Calculated properties

Q: What does DFT (PBEsol) give for Ag2Ba3 (R-3, rhombohedral)?
A: The electronic DOS in a window of about ±0.4 eV centered on the Fermi energy is 0.975 states/eV per atom.

Task: estimate the DFT-LDA result for CN6Nb4Ta3 (I4mm, tetragonal).
Answer: electronic DOS in a window of about ±0.4 eV centered on the Fermi energy 0.400 states/eV per atom

Q: What does r2SCAN meta-GGA give for a W dopant on a Si site in γ-Nb5Si3 (substitution level 1/12)?
A: The electronic DOS in a window of about ±0.4 eV centered on the Fermi energy is 0.616 states/eV per atom.

Task: estimate the r2SCAN meta-GGA result for FeNi4Pd2Pt (Pmmm, orthorhombic).
Answer: electronic DOS in a window of about ±0.4 eV centered on the Fermi energy 0.916 states/eV per atom, spin polarization ratio near the Fermi energy -62.40 % and largest local spin magnetic moment μ_spin 3.249 μB

Task: estimate the r2SCAN+rVV10 result for a neutral C interstitial in C2Hf5N4V (P3m1, trigonal) (48-atom simulation cell).
Answer: electronic DOS in a window of about ±0.4 eV centered on the Fermi energy 0.307 states/eV per atom

Task: estimate the DFT (PBEsol) result for an Ag dopant on an In site in AuIn2Ti (P4/mmm, tetragonal) (substitution level 1/16).
Answer: electronic DOS in a window of about ±0.4 eV centered on the Fermi energy 0.585 states/eV per atom

Q: What does r2SCAN+SOC give for a neutral Pu monovacancy in fcc H2Pu (24-atom simulation cell) (remark: not the ground state)?
A: The electronic DOS in a window of about ±0.4 eV centered on the Fermi energy is 0.544 states/eV per atom, the net spin magnetization integrated over the cell is 36.86 μB, the largest local spin magnetic moment μ_spin is 5.154 μB and the maximum magnitude of the site-projected orbital moment is 1.368 μB.

Task: estimate the r2SCAN meta-GGA result for Co4N (Pm-3m, cubic).
Answer: electronic DOS in a window of about ±0.4 eV centered on the Fermi energy 0.869 states/eV per atom, spin polarization ratio near the Fermi energy -79.31 % and largest local spin magnetic moment μ_spin 2.106 μB
Measurements on Co4N (Pm-3m) find an ordered moment of 1.43 μB (film, for Co, 300 K, XMCD).